First-principles data

When LiOsSi2O6 [No. 225] is calculated with PBE (remark: without LO-TO splitting), the maximum zone-center phonon frequency (no LO-TO splitting) is 823 cm⁻¹.

We ran PBEsol+U on MnO [No. 166] and found that its maximum spin magnetic moment on a single atom is 4.579 μ_B. Experimentally, it has an ordered moment of 4.61 μB (for Mn, 2 K, neutron powder diffraction).

We ran SevenNet-l3i5+D3(BJ) (machine-learned potential) on InGaSe2 [No. 160] and found that its isotropic shear modulus μ (Hill approximation) is 12.36 GPa, its Hill-averaged Young's modulus is 32.44 GPa, its second-order elastic constant C11 is 67.82 GPa, its second-order elastic constant C12 is 33.74 GPa, its second-order elastic constant C13 is 10.30 GPa and its second-order elastic constant C33 is 37.01 GPa.

We ran rev-vdW-DF2 on LiTaO3 [No. 63] (remark: doubtful: it includes the strain energy of another functional's geometry) and found that its energy difference ΔE with respect to the R3c phase is 211.9 meV atom⁻¹.

We ran PBEsol on RuAl2 [No. 139] and found that its bulk modulus B0 is 179 GPa.

We ran PBE on MgCdGe2O6 [No. 31] (constrained to the MgCdSn2O6 lattice) and found that its average electron effective mass is 0.18 m_e.

When Hg2ZnTe3 [No. 119] is calculated with Stillinger-Weber (force field), the bulk modulus B0 is 46 GPa.

When NbGeC2 [No. 186] (at 6 GPa) is calculated with PBE, the cell length a is 3.264 Å, the c lattice constant is 11.27 Å, the volumetric mass density is 6.055 g/cm3, the mean NN distance is 2.020 Å and the mean distance d_avg of the 4 nearest atoms from the Nb site is 2.074 Å.

We ran PBEsol on rutile (TiO2) (biaxially strained by -0.75% in the (001) plane) (remark: without LO-TO splitting) and found that its maximum zone-center phonon frequency (no LO-TO splitting) is 811 cm⁻¹. In the lab, unstrained TiO2 (rutile, P42/mnm) shows a highest zone-centre phonon of 826 cm⁻¹ (single crystal, B2g mode).

We ran GW (G0W0@PBE) on MgZn2O3 [P3m1] (+1.5% biaxial strain in the (0001) plane) and found that its calculated minimum direct energy gap is 2.437 eV. In experiments on MgZn2O3 (alloy, P63mc), the band gap is 3.99 eV (film, optical transmission).

When Mn2FePtNi4 [No. 25] is calculated with PBEsol, the magnetic moment per atom is 1.25 Bohr magnetons per atom.

When SnPtS4 [P3m1] (-2.4% uniaxial strain along [11-20]) is calculated with GW (G0W0@LDA), the calculated band-gap energy is 1.21 eV.